Simulation summary

We ran PBE0 on aragonite-type CO3Sr and found that its unit-cell edge length a is 6.077 Å, its b lattice parameter is 5.110 Å and its cell length c is 8.431 Å. In the lab, it shows a = 5.11 Å (oP20, on the paper's own axes). We ran BLYP on LaO4P (space group P2_1/c) and found that its unit-cell edge length a is 6.628 Å, its b lattice parameter is 7.227 Å, its cell length c is 8.418 Å and its ∠(a, c) is 125.80 deg. In the lab, LaO4P (P21/c) shows a = 6.839, b = 7.075, c = 6.508 Å (monazite, P21/n setting, powder XRD, on the paper's own axes). When Ba2V4Te3O18 (space group C2/c) is calculated with rev-vdW-DF2, the unit-cell edge length a is 19.985 Å, the b lattice parameter is 5.576 Å, the cell length c is 14.763 Å and the ∠(a, c) is 98.98 deg. When HfRh (space group Pm-3m) is calculated with DFT-PBEsol, the unit-cell edge length a is 3.229 Å. In the lab, HfRh (Pm-3m) shows a = 3.227 Å (experimental value quoted from Pearson's Handbook). We ran DFT-r2SCAN on FeGe2 (space group I4/mcm) and found that its unit-cell edge length a is 5.914 Å and its cell length c is 4.916 Å. In experiments on it, a = 5.9, c = 4.94 Å (tetragonal). When CsCl-type TmCd (space group Pm-3m) is calculated with DFT-r2SCAN, the unit-cell edge length a is 3.668 Å. Experiment gives it a = 3.663 Å (CsCl type, 298 K). We ran revPBE+D3 on Eu (space group Im-3m) and found that its unit-cell edge length a is 4.283 Å. When cubic Br4Ti is calculated with DFT-PBEsol, the unit-cell edge length a is 11.386 Å. In the lab, it shows a = 11.25 Å (cubic, SnI4 type).